At the DFT-r2SCAN level, tetragonal NbO (space group P4/nmm, no. 129) shows a density of states within about 0.2 eV of the Fermi level of 0.706 states/eV per atom and a mean Fermi velocity of 3.359 10⁵ m/s. According to DFT-PBEsol, RbLiCd3O4 (space group Cm) (-0.5% uniaxial strain along [010]) has a volume of 15.3 Å³ per atom. According to HSEsol, monoclinic Mn$_2$BiS (space group C2/m, no. 12) has a calculated band gap of 0.00 eV. At the r²SCAN+rVV10 level, cubic NbC (space group Pm$\bar{3}$m, no. 221) shows a calculated band gap of 0.00 eV. Experimentally, NbC (Fm-3m) has a band gap of 0 eV (a metal, no gap). At the PET-OMat-S (machine-learned potential) level, rhombohedral Rb$_2$AuBr (space group R3m, no. 160) shows a formation energy of -1.05 eV per atom. According to r²SCAN+D3(BJ), LuSbI6 (space group C2) has a hole mass (harmonic mean over directions) of 1.014 m_e. According to DFT-r2SCAN, monoclinic LuScAu$_2$O$_6$ (space group P2/m, no. 10) (+1.5% biaxial strain in the (100) plane) (remark: without LO-TO splitting) has a highest zone-center phonon of 754 cm⁻¹. According to OFR2, tetragonal TiRuNiAl (space group P4mm, no. 99) has a calculated band gap of 0.00 eV. According to MACE-MPA-0 (machine-learned potential), rhombohedral Pb$_4$SnTe$_5$ (space group R$\bar{3}$m, no. 166) (-3% biaxial strain in the (0001) plane, other dimensions held) has a lowest optical phonon at the zone centre (negative if imaginary) of 33.32 cm⁻¹. According to GW (G₀W₀@HSE06), YAuSe2 (space group R-3m) has a calculated smallest direct gap of 3.764 eV. At the DFT-HSE06 level, orthorhombic ordered Ga$_{0.4}$Al$_{0.6}$As$_{0.6}$Sb$_{0.4}$ (space group Imm2, no. 44) shows a formation energy of -0.41 eV per atom. At the MACE-MPA-0 (machine-learned potential) level, Ca3Sr3As4P2 (space group P-62m) shows a volume of 27.9 Å³ per atom.